## diopside (CaMgSi2O6) (space group C2/c)
vdW-DF-cx results
theoretical smallest direct gap: 5.19 eV

## Cu₃N (space group Pm-3m, No. 221), structure from r2SCAN relaxation
HSE06 results
theoretical smallest direct gap: 1.61 eV
measured: Cu3N (Pm-3m): smallest direct gap = 1.9 eV (direct Tauc gap, N-rich film sputtered in N2+Ar at 5.0 Pa, surface oxidised, transmission)

## red bronze KMo3O9 (space group C2/m)
optB88-vdW results
theoretical smallest direct gap: 0.71 eV

## CdCl₂ (space group R-3m, No. 166), geometry optimized at the r²SCAN+rVV10 level
HISS results
theoretical smallest direct gap: 5.86 eV
measured: band gap = 6.4 eV (single crystal, near-normal-incidence reflectance)

## Ba₆BiB₃S₁₂ (space group P2₁/c, No. 14), geometry optimized at the r²SCAN+rVV10 level
HSE06 with spin-orbit coupling results
theoretical smallest direct gap: 3.09 eV

## Tl₃VS₄ (space group I-43m, No. 217)
B3LYP results
theoretical smallest direct gap: 3.31 eV
measured: optical gap = 1.8 eV (optical transmittance edge)

## Na₂ZnGe₂S₆ (space group Cc, No. 9)
B3LYP results
remark: it relaxed far from the starting structure
theoretical smallest direct gap: 3.54 eV
measured: band gap = 3.25 eV

## ZnSc₂S₄ (space group Fd-3m, No. 227), structure from r2SCAN relaxation
mBJ results
theoretical smallest direct gap: 1.50 eV
measured: band gap = 2.07 eV (powder, diffuse reflectance)

## K3Nb2AsSe11 (space group Cc)
HSE06+D3 results
theoretical smallest direct gap: 2.00 eV

## MgS (space group F-43m, No. 216)
HSE06 results
theoretical smallest direct gap: 4.52 eV

## defect chalcopyrite CdIn₂Te₄
HSE06 results
theoretical smallest direct gap: 1.69 eV
measured: smallest direct gap = 1.25 eV (293 K, unpolarized, optical absorption)

## alpha-Al₂O₃ (space group R-3c, No. 167)
HSE06 results
theoretical smallest direct gap: 8.16 eV
measured: band gap = 8.8 eV (α, direct)

## Tl3CuNb2Se12 (space group P21/c)
PBE+D3 results
remark: D3 may have made this false
theoretical smallest direct gap: 0.96 eV

## Ba₂YInSe₅ (space group Cmc2₁, No. 36)
rev-vdW-DF2 results
theoretical smallest direct gap: 1.01 eV
measured: band gap = 2.31 eV (powder, diffuse reflectance)

## Ba5Nb4O15 (space group P-3m1)
r2SCANh results
theoretical smallest direct gap: 4.07 eV
measured: smallest direct gap = 3.9 eV (powder, diffuse reflectance)

## zincblende ZnSe, structure from r2SCAN relaxation
QSGW results
theoretical smallest direct gap: 3.36 eV
measured: band gap = 2.69 eV

## M'-YTaO4 (space group P2/c), on the r2SCAN structure
r2SCAN0 results
theoretical smallest direct gap: 7.23 eV
measured: YTaO4 (C2/c): band gap = 5.0 eV (transmittance)

## Cs₃Bi₂I₆Cl₃ (space group P-3m1, No. 164)
r2SCAN, corrected for spin-orbit coupling results
theoretical smallest direct gap: 1.68 eV
measured: optical gap = 2.07 eV

## ZrO₂ (space group P4₂/nmc, No. 137)
r2SCANh results
theoretical smallest direct gap: 5.62 eV
measured: ZrO2 (tetragonal, P42/nmc): smallest direct gap = 5.87 eV (film, nanostructure, 5 nm layers in Al2O3 nanolaminate, Al2O3 absorption subtracted, optical transmission and reflection)

## vacancy-ordered double perovskite Cs₂TeBr₆ (space group Fm-3m, No. 225)
PBEsol results
theoretical smallest direct gap: 2.19 eV

## rock-salt CaTe (space group Fm-3m)
PBE+D3 results
theoretical smallest direct gap: 2.56 eV

## sulvanite Cu₃NbS₄ (space group P-43m, No. 215), structure from r2SCAN relaxation
mBJ results
theoretical smallest direct gap: 2.11 eV

## Tl₂Hg₃Se₄ (space group C2/c, No. 15), geometry optimized at the r²SCAN+rVV10 level
G0W0@r2SCAN, plus r2SCAN's shift by spin-orbit coupling results
theoretical smallest direct gap: 1.97 eV
measured: optical gap = 1.57 eV (at an unstated temperature)

## orthorhombic Bi₂WO₆ (space group Pca2₁, No. 29)
r2SCAN, corrected for spin-orbit coupling results
theoretical smallest direct gap: 2.54 eV

## SrSn₂Se₄ (space group Fdd2, No. 43), geometry optimized at the r²SCAN+rVV10 level
LC-ωPBE results
remark: it relaxed far from the starting structure
theoretical smallest direct gap: 6.13 eV

## K₂Sn₂S₅ (space group C2/c, No. 15)
PBE results
theoretical smallest direct gap: 1.62 eV

## In₄Se₃ (space group Pnnm, No. 58)
PBE0 results
theoretical smallest direct gap: 1.42 eV
measured: band gap = 0.65 eV (approximate)

## Tl₃PS₄ (space group Pnma, No. 62)
PBE+D3 results
remark: D3 may have made this false
theoretical smallest direct gap: 2.09 eV
measured: band gap = 2.0 eV (from S K emission and absorption edges, error 0.2 eV, X-ray emission and absorption)

## tremolite (Ca₂Mg₅Si₈O₂₂(OH)₂)
PBE+D3 results
theoretical smallest direct gap: 5.03 eV

## TiOBr (space group Pmmn, No. 59), at the r2SCAN+U+rVV10 geometry
G0W0@HSE06 results
theoretical smallest direct gap: 2.91 eV
measured: band gap = 1.65 eV

## Na₂MnGe₂Se₆ (space group I4/mcm, No. 140), geometry optimized at the r²SCAN+rVV10 level
CAM-B3LYP results
theoretical smallest direct gap: 5.08 eV

## YAB (YAl3(BO3)4) (space group R32)
BLYP results
theoretical smallest direct gap: 5.47 eV
measured: optical gap = 7.5 eV (ultraviolet transmission cutoff)